Computed values

Crystal & Space group & System & experimental value & Theory & Result \\
\hline
perovskite SrCoO$_3$ & - & - & ordered moment 2.1 μB (cubic perovskite, polycrystal, for Co, electrochemical synthesis), saturation moment per atom 0.5 μB (cubic perovskite) & r²SCAN & largest atomic moment 2.28 μB; magnetisation 0.64 T; size of the spin polarisation at Fermi level 62 %; lead of parallel spins over the best other order 35 meV per magnetic atom \\
LuW7S16 & R3m & - & - & HSE06+D3 & formation energy -0.9 eV per atom \\
SrZrN2 & R-3m & - & - & r²SCAN & density-of-states mass of the electrons 0.79 mₑ; density-of-states mass of the holes 0.96 mₑ; electrons' least distance to the next band, among the states near their edge 4.24 eV; electron mass in the lightest direction 0.28 mₑ; electron mass in the heaviest direction 0.30 mₑ; distance from the electrons' edge to the other spin's 0.00 eV \\
ErSi & Pnma & (001) surface & - & r²SCAN & work function 3.3 eV \\